Computed values

TaW3Ag (#8), at a pressure of 2.5 GPa | PBEsol | V/N: 16.0 Å^3/atom
CuGaSe2 (#123) | r²SCAN | V/N: 18.3 Å^3/atom [experiment: CuGaSe2 (I-42d): volume = 21.76 Å³/atom (293 K, diffraction)]
PtS2 (#164), (0001) biaxial strain, ε = -1% | rVV10 | strain energy per atom: 2.408 meV atom⁻¹ | mean in-plane stress σ∥ (positive = tensile): -2.013 GPa
monoclinic GaAlO3 (#12), sheared by +2.25% between the [001] and [010] axes | LDA | average nearest-neighbour interatomic distance: 1.832 angstrom | shortest Al–X distance (X in the first shell): 1.841 angstrom | distance from aluminum to the furthest atom in its first coordination sphere: 2.006 angstrom
K2PdBr4 (#139) | PBEsol | crystal density: 3.913 g/cc | average nearest-neighbour interatomic distance: 2.763 angstrom | a-axis lattice constant: 5.181 angstrom | lattice constant c: 15.94 angstrom | average distance from the Br site to the atoms in its nearest-neighbour shell: 2.574 angstrom [experiment: K2PdBr4 (P4/mmm): density = 3.559 g/cm³]
In2PAs (#25), (001) biaxial strain, ε = +4.5% | PET-OMAD-S (machine-learned potential) | V/N: 27.6 Å^3/atom
YGa3 (#221) | PBEsol | electronic density of states near the Fermi level (within about 0.2 eV): 0.439 states/eV per atom | Voigt–Reuss–Hill shear modulus: 44.69 GPa | Young's modulus E in the Hill approximation: 112.2 GPa | c11: 134.8 GPa | c12: 47.19 GPa | c44: 45.29 GPa
SnMgO2, two-dimensional crystal | r²SCAN | a-axis lattice constant: 4.400 angstrom | b-axis lattice constant: 4.945 angstrom | average nearest-neighbour interatomic distance: 2.000 angstrom | geometric thickness (center to center of the outermost atoms): 6.790 angstrom | shortest O–X distance (X in the first shell): 1.934 angstrom | distance from oxygen to the furthest atom in its first coordination sphere: 2.836 angstrom
Sn2CdS3 (P-3m1) | SevenNet-l3i5 (machine-learned potential) | formation energy: -0.43 eV/atom
CeLaCo2Si2 (#99), (001) biaxial strain, ε = -1% | PBE | magnetic moment per atom: 0.23 Bohr magnetons per atom
Hg2Zn2S3Se (#156) | r²SCAN | harmonic mean of the directional hole effective masses: 0.239 m_e
Ga4N3P (#156), (10-10) biaxial strain, ε = -1.5% | PET-OMat-S (machine-learned potential) | V/N: 13.5 Å^3/atom
vacancy-ordered double perovskite Cs2PdI6, uniaxial strain ε = +2% along [110] | PBEsol | crystal density: 5.364 g/cc | average nearest-neighbour interatomic distance: 2.966 angstrom | shortest Pd–X distance (X in the first shell): 2.686 angstrom | distance from palladium to the furthest atom in its first coordination sphere: 2.689 angstrom | average lateral strain: -0.641 %
Li2CdMn3O8 (#166), (11-20) biaxial strain, ε = -1.5% | MACE-MPA-0 (machine-learned potential) | strain energy per atom: 2.965 meV atom⁻¹ | mean in-plane stress σ∥ (positive = tensile): -2.674 GPa
TaAgO3 (#221) | PBEsol | calculated energy band gap: 0.00 eV
WMoS2Se2 (#187), (0001) biaxial strain, ε = +3% | GW (G₀W₀@LDA) (remark: doubtful) | calculated energy band gap: 0.39 eV [experiment: WMoS2Se2 (alloy, P63/mmc): optical gap = 1.74 eV (nanostructure, UV-Vis absorbance)]